With G0W0 with spin-orbit coupling, we obtain for Rb3KI4 (Pm-3m) a computed band gap of 6.2 eV.
Calculations on BaCa₂Bi₂ (Pnma) with HSE06 yield a computed band gap of 0.3 eV.
With HSE06, we obtain for CsGaTe₂ (C2/c) a computed band gap of 2.3 eV.
Calculations on LiH₂Cl₃ (C2/c) with HSE06 yield a computed band gap of 7.2 eV.
With HSE06+D3, we obtain for ZrGeTe4 (Cmc21) a computed band gap of 0.6 eV. In the lab, it shows an optical gap of 0.5 eV (roughly, an indirect gap, at room temperature, from a Tauc plot, on bulk flakes).
With G0W0 with spin-orbit coupling, we obtain for BaPbF₆ (Cmme) a computed band gap of 6.2 eV.
Calculations on Li₄HfTiN₄ (P2/m) with HSE06 yield a computed band gap of 2.1 eV.
With PBEsol, we obtain for W2BeB3 (Pmm2) a computed band gap of 0.0 eV.